{"compound": "Br6H8N2Pd", "space_group": "Fm-3m", "method": "r2SCAN+rVV10", "mean atomic volume [Å³ per atom]": 15.8}
{"compound": "CrHfN2", "space_group": "R-3m", "method": "DFT-r2SCAN", "mean atomic volume [Å³ per atom]": 10.2}
{"compound": "Cl6CsPuV", "space_group": "P312", "method": "r2SCAN+U+rVV10", "mean atomic volume [Å³ per atom]": 33.8}
{"compound": "CuSmSn", "space_group": "P63/mmc", "method": "DFT-r2SCAN", "mean atomic volume [Å³ per atom]": 22.9}
{"compound": "MoF5", "space_group": "C2/c", "method": "r2SCAN+U+rVV10", "mean atomic volume [Å³ per atom]": 13.6, "measured": "MoF5 (C2/m): volume 14.65 Å³/atom (diffraction)"}
{"compound": "LaPaSe4", "space_group": "P4/mmm", "method": "r2SCAN+rVV10", "mean atomic volume [Å³ per atom]": 27.4}
{"compound": "In12La4Pt", "space_group": "Im-3m", "method": "DFT-r2SCAN", "mean atomic volume [Å³ per atom]": 26.0}
{"compound": "C3Ge2N3Zr8", "space_group": "P-3m1", "method": "DFT-r2SCAN", "mean atomic volume [Å³ per atom]": 14.4}
{"compound": "Br4CaInNa", "space_group": "Imma", "method": "r2SCAN+rVV10", "mean atomic volume [Å³ per atom]": 33.3}
{"compound": "Fe7Ir", "space_group": "I4/mmm", "method": "DFT-r2SCAN", "mean atomic volume [Å³ per atom]": 12.2}
{"compound": "C10H22Cl4N2Pt", "space_group": "P21/c", "method": "r2SCAN+rVV10", "mean atomic volume [Å³ per atom]": 9.2}
{"compound": "Ag2In6Sn", "space_group": "C2/m", "method": "DFT-r2SCAN", "mean atomic volume [Å³ per atom]": 25.7}
{"compound": "Ca3Zn6Ge5", "space_group": "Pmmn", "method": "DFT-r2SCAN", "mean atomic volume [Å³ per atom]": 19.3}
{"compound": "IrMnNi2", "space_group": "I-4m2", "method": "DFT-r2SCAN", "mean atomic volume [Å³ per atom]": 12.1}
{"compound": "Cu6GaO8Br", "space_group": "Fm-3m", "method": "DFT-r2SCAN", "mean atomic volume [Å³ per atom]": 11.4}
{"compound": "GeInNbO6", "space_group": "P42nm", "method": "DFT-r2SCAN", "mean atomic volume [Å³ per atom]": 11.2}
{"compound": "Pd5Ga", "space_group": "C2/m", "method": "DFT-r2SCAN", "mean atomic volume [Å³ per atom]": 14.8}
{"compound": "Br2H4NRb", "space_group": "I41/amd", "method": "DFT-r2SCAN", "mean atomic volume [Å³ per atom]": 20.3}
{"compound": "C15H10AgN5O4", "space_group": "P21", "method": "r2SCAN+rVV10", "mean atomic volume [Å³ per atom]": 10.4}
{"compound": "RaGa2Po4", "space_group": "I422", "method": "r2SCAN+rVV10", "mean atomic volume [Å³ per atom]": 38.6}
{"compound": "Na3O8V3", "space_group": "C2/m", "method": "r2SCAN+U", "mean atomic volume [Å³ per atom]": 12.6}
{"compound": "Zr6Ti4Al3Sb3", "space_group": "P-62m", "method": "DFT-r2SCAN", "mean atomic volume [Å³ per atom]": 19.9}
{"compound": "Tl3Bi2TiTe6", "space_group": "C2/m", "method": "r2SCAN+rVV10", "mean atomic volume [Å³ per atom]": 33.0}
{"compound": "Cu2SeTeTl", "space_group": "I4mm", "method": "DFT-r2SCAN", "mean atomic volume [Å³ per atom]": 23.1}